DFT results

r2SCAN gives Ti2Mo (I4/mmm) a minimum optical phonon frequency ω_min at the Γ point (imaginary modes negative) of 142.8 cm^-1.

PBEsol gives VW2CN2 (C2) (at 5 GPa) a DOS within ~0.2 eV of E_F of 0.339 states/eV per atom.

HISS predicts that ReSTe (F-43m) has a theoretical band gap E_g of 0.79 eV.

LDA predicts that GaAlB2Sb4 (Pmm2) has a minimum optical phonon frequency ω_min at the Γ point (imaginary modes negative) of 62.84 cm^-1.

HSE06 gives ordered Au5Sn0.5Ge0.5 (P-1) an atomic volume of 18.1 A^3/atom.

PBEsol gives In2TeN (P4/mmm) a transverse elastic wave velocity in the polycrystal of 2.255 km s⁻¹ and a Debye characteristic temperature from elastic data of 267.3 K.

r2SCAN+SOC gives VWRh6 (P4/mmm) an atomic volume of 13.8 A^3/atom.

HSE03 predicts that Ti4NiPd (P4/mmm) has a DOS within ~0.4 eV of E_F of 0.616 states/eV per atom.

PET-OMat-S (machine-learned potential) gives CsZnP (P63/mmc) a K_0 of 32 GPa.

HSE12 gives SiC (P-6m2) (-3% uniaxial deformation along [0001], cell otherwise fixed) a theoretical minimum direct band gap of 2.994 eV. In experiments on unstrained SiC (cubic, F-43m), the smallest direct gap is 6.0 eV (300 K).

r2SCAN gives K2ScF5 (P4/mmm) a theoretical band gap E_g of 7.19 eV.

PBEsol predicts that Li3CeBi2 (P-3m1) (biaxial ε_∥ = -0.75%, (10-10) plane) has a lattice constant c of 7.314 Å, a D_calc of 7.039 g cm⁻³, an average distance from each atom to its closest neighbor of 2.872 Å, a d_min(Ce–first shell) of 3.248 Å, a d_max from Ce to its first coordination shell of 3.730 Å and an ε_⊥ (normal to the (10-10) plane) of 0.392 %. Experiment gives unstrained Li3CeBi2 (P-3m1) a = 4.679, c = 7.478 Å (single crystal, single-crystal X-ray diffraction).